rock-salt AgCl (Fm-3m) | vdW-DF3-opt2 | E_f: -0.55 eV atom⁻¹ [experimental value: formation enthalpy = -127.07 kJ/mol (298.15 K)]
alunite (KAl3(SO4)2(OH)6) | DFT-LDA | E_f: -2.19 eV atom⁻¹ [experimental value: formation enthalpy = -5170 kJ/mol (alunite, 298 K)]
rhombohedral B4C (R-3m, rhombohedral) | DFT-LDA (remark: of the electrons alone, at long wavelengths) | refraction index: 2.87 | linear birefringence: 0.283 [experimental value: refractive index = 3.19 (at 18500 nm)]
cubic spinel Ge3N4 | BEEF-vdW | cell volume per atom: 10.3 Å^3/atom
rhombohedral perovskite CsGeCl3 | HSE06+D3 | E_f: -1.55 eV atom⁻¹
RbFeMo2O8 (P-3m1) | DFT (PBEsol) (remark: in its own antiferromagnetic order) | magnetic moment per atom: 0.00 μB per atom
spinel HgCr2S4 | SCAN | spin moment per Cr atom: 2.73 μ_B [experimental value: ordered moment = 2.71 μB (for Cr, 4.2 K)]
Nb4AlC3 (P63/mmc, hexagonal) | r2SCANh | E_f: -0.69 eV atom⁻¹
ScAu (Pm-3m, cubic) | HSE06 hybrid DFT | lattice parameter a: 3.391 angstrom [experimental value: a = 3.369 Å (experimental lattice constant quoted from earlier work)]
layered LiVO2 (R-3m, rhombohedral) | rVV10 | longitudinal sound speed: 7.45 km/s | S-wave velocity V_S: 4.32 km/s | T_D: 682 K
2H-MoSe2 | r2SCAN meta-GGA | static relative permittivity: 12.4 [experimental value: static permittivity = 20 (in the basal plane)]
Nd2Te3 (Pnma, orthorhombic) | revPBE | cell volume per atom: 33.8 Å^3/atom [experimental value: volume = 31.72 Å³/atom (153 K, diffraction)]
MnSn2 (I4/mcm, tetragonal) | r2SCAN+rVV10 | spin moment per Mn atom: 3.51 μ_B [experimental value: ordered moment = 2.33 μB (for Mn, neutron diffraction)]
Cs2Sb (Pnma), on the r2SCAN+rVV10 structure | CAM-B3LYP | calculated minimum direct energy gap: 3.31 eV
Bi2O2Se (I4/mmm, tetragonal), using the r²SCAN-relaxed structure | r2SCAN with independent particles and r2SCAN's gap, where absorption reaches 1 per μm (remark: by direct transitions alone, 0.98 eV above the indirect gap) | calculated optical bandgap: 1.82 eV
magnetite (Fe3O4) (Fd-3m, cubic) | AM05 | cell volume per atom: 10.1 Å^3/atom [experimental value: volume = 10.53 Å³/atom (8 K, diffraction)]
Na2Ta4O11 (R-3c), on the r2SCAN structure | evGW0 | calculated minimum direct energy gap: 5.74 eV [experimental value: smallest direct gap = 4.5 eV (powder, UV-vis diffuse reflectance)]
CsPbI2Br (Pnma, orthorhombic) | HSE06+D3 | lattice parameter a: 8.898 angstrom | lattice constant b: 11.510 angstrom | cell length c: 8.435 angstrom
brucite (Mg(OH)2) | r2SCAN, Reuss's bound, as under hydrostatic pressure | bulk modulus B_0: 48 GPa [experimental value: bulk modulus = 39.6 GPa (brucite)]
wolframite-type MgWO4 (P2/c) | PBE+D3 (remark: of the electrons alone, at long wavelengths) | refraction index: 2.09 | linear birefringence: 0.229 [experimental value: refractive index = 2.0478 (at 633 nm, middle principal value, prism coupler)]
MnP-type CrAs | vdW-DF2 | elastic stiffness constant C33: 114 GPa | elastic stiffness constant C44: 75.3 GPa | elastic stiffness constant C66: 48.6 GPa
Ba2CuTeO6 (C2/m, monoclinic), using the r²SCAN-relaxed structure | HISS | calculated bandgap: 4.51 eV
Ba(IO3)2·H2O (C2/c, monoclinic) | r2SCAN meta-GGA | E_f: -1.11 eV atom⁻¹ [experimental value: formation enthalpy = -1337 kJ/mol for Ba(IO3)2(H2O) (monoclinic, 298 K)]
zinc-blende CdSe | HSE06 hybrid DFT | shear modulus of a randomly oriented polycrystal: 16.5 GPa | E_iso: 44.7 GPa | polycrystalline Poisson's ratio ν: 0.352 | elastic stiffness constant C11: 63.1 GPa | elastic stiffness constant C12: 43.8 GPa | elastic stiffness constant C13: 43.8 GPa [experimental value: CdSe (F-43m): Young's modulus = 53 GPa (film, on GaSb (211)B substrate, nanoindentation); CdSe (P63mc): shear modulus = 15 GPa (polycrystal, 298 K), Poisson's ratio = 0.37]
CaAlSiN3 (Cc, monoclinic), using the r²SCAN-relaxed structure | QSGW | calculated minimum direct energy gap: 6.56 eV [experimental value: CaAlSiN3 (Cmc21): optical gap = 5.3 eV (powder, absorption edge, approximate, diffuse reflection)]
perovskite KNiF3 | optB86b-vdW | E_f: -2.33 eV atom⁻¹
CuAl2O4 spinel | r2SCAN meta-GGA | spin moment per Cu atom: 0.69 μ_B
monoclinic TaNi3 | rev-vdW-DF2 | lattice parameter a: 4.519 angstrom | lattice constant b: 5.096 angstrom | cell length c: 8.600 angstrom | crystallographic angle β: 100.78 deg [experimental value: a = 4.532, b = 5.125, c = 8.632 Å (quoted cell, on the paper's own axes)]
C14 ZrAl2 (P63/mmc) | r2SCAN+D4 | lattice parameter a: 5.270 angstrom | cell length c: 8.707 angstrom [experimental value: a = 5.282, c = 8.748 Å (Zn2Mg type)]
rutile CrO2 (P42/mnm) | BEEF-vdW | spin moment per Cr atom: 1.82 μ_B
uvarovite (Ca3Cr2Si3O12) | PBE+U | bulk modulus B_0: 142 GPa [experimental value: bulk modulus = 164.2 GPa (polycrystal, 300 K, X-ray compression)]
C15 NbCr2 (Fd-3m) | BEEF-vdW | spin moment per Nb atom: 0.00 μ_B | spin moment per Cr atom: 0.00 μ_B